Formula	Symmetry	Case	Theory	Remark	Result	experiment
tetragonal Mg2HgZnS4	I-42m	-	PBEsol	-	ε_s 9.5	-
triclinic CuPS4	P-1	-	evGW0@r2SCAN	-	computed energy band gap 2.36 eV	-
MnOsAl	P4/nmm	-	PET-OMat-S (machine-learned potential)	-	lowest zone-center optical phonon frequency (negative if imaginary) 111.2 cm⁻¹	-
Hf2Zr2CN3	P-3m1	-	optB86b-vdW	-	enthalpy of formation -1.68 eV per atom	-
rhombohedral SrZn2Ga	R-3m	-	HSE06	-	bulk elastic modulus 41 GPa	-
NiAs-type BaO	P63/mmc	-	r2SCAN	without LO-TO splitting	highest Γ-point phonon frequency 432 cm⁻¹	BaO (Fm-3m): highest zone-centre phonon = 146 cm⁻¹ (infrared TO mode)
cubic Ba2AlNbO6	Fm-3m	-	r2SCAN	without LO-TO splitting	highest Γ-point phonon frequency 762 cm⁻¹	-
cubic LaInF6	Fm-3m	under biaxial strain of -1% in the (001) plane	HSE06	-	computed E_g^dir 8.441 eV; strain energy 2.804 meV/atom; average in-plane stress (tensile positive) -2.155 GPa	-
tetragonal OsAgO4	I-4	-	N12-SX	-	net magnetic moment μ 0.17 μB/atom	-
monoclinic Cd2HgZnSe4	Cm	under biaxial strain of +1.6% in the (001) plane	HSE06	-	computed energy band gap 1.03 eV	-
monoclinic BaPb2Br5Cl	Cm	-	PBEsol	-	enthalpy of formation -1.50 eV per atom	-
monoclinic ZrSnSi2CGe3	Cm	-	HSE06	-	mean atomic volume 20.1 Å3/atom	-
MgBe2Te3	Cc	-	PET-OMAD-S (machine-learned potential)	-	mean atomic volume 25.4 Å3/atom	-
tetragonal YNbO4	I4_1/a	-	PBEsol	-	lowest zone-center optical phonon frequency (negative if imaginary) 102.1 cm⁻¹; average electronic part of the relative permittivity 4.863; long-wavelength refractive index n_∞ averaged over polarisation directions 2.205; birefringence n_∥ − n_⊥ relative to the optic axis -0.065	-
rhombohedral MoSeTe	R3m	-	TM	doubtful: it includes the strain energy of another functional's geometry	enthalpy of formation -0.52 eV per atom	-
defect chalcopyrite CdGa2Te4	I-4	-	revPBE0	-	computed E_g^dir 2.596 eV	-
Nb3Co2Cu	P-3m1	-2% uniaxial strain along [11-20]	PBEsol	-	mean atomic volume 13.9 Å3/atom	-
tetragonal ordered In0.8Al0.2As	I-4	-	PET-OMat-S (machine-learned potential)	-	mean atomic volume 28.3 Å3/atom	-
orthorhombic TiSi3C4	Amm2	under biaxial strain of -1% in the (001) plane	r2SCAN	-	lowest zone-center optical phonon frequency (negative if imaginary) 193.0 cm⁻¹; lattice thermal conductivity (κ_xx + κ_yy + κ_zz)/3 at 300 K 139.3 W/m·K; isotopically pure lattice thermal conductivity κ_pure at 300 K, averaged over x, y and z 155.4 W/m·K	-
monoclinic K2ThAu2Te4	C2/m	-	PBEsol	doubtful	electron band mass 0.39 mₑ	-
HgZrF6	R-3	-	PET-MAD-S 1.6 (machine-learned potential)	doubtful: it relaxed to a cell whose proportions differ from the given one's by over 8%	elastic constant C44 15.18 GPa; Poisson's ratio (Hill) 0.145; longitudinal acoustic velocity (polycrystalline average) 2.084 km s⁻¹; shear sound speed (polycrystalline) 1.343 km s⁻¹; Debye temperature Θ_D from the average sound velocity 171.9 K	-
monoclinic Ca3PF3	P2_1/m	-	PBEsol	doubtful	hole effective mass (harmonic mean over directions) 0.962 mₑ	-
trigonal Pt3Ag2Cu	P-3m1	uniaxial strain ∥ [11-20]: +2%	r2SCAN	-	average strain perpendicular to the loading direction -0.639 %	-
triclinic C2BrNO	P-1	pressurized to 4.5 GPa	DD-PBE0	-	computed E_g^dir 5.050 eV	-